Computed values

Compound	Space group	Case	Method	Result	experimental value
HfSiO4	No. 65	under 6 GPa	SCAN	hole effective mass m_h* harmonically averaged over directions 1.664 m₀	-
InAlGaAs3	No. 8	-	DFT-LDA	electron band mass 0.04 m₀	-
LiHO	No. 26	-	PBE+D3(BJ)	V/N 7.7 Å³/atom	LiHO (P4/nmm): volume = 9.08 Å³/atom (diffraction)
Li2SrSnS4	I-42m	at 3 GPa	r²SCAN	V/N 21.0 Å³/atom	Li2SrSnS4 (I-42m) at ambient pressure: volume = 21.94 Å³/atom (296 K, diffraction)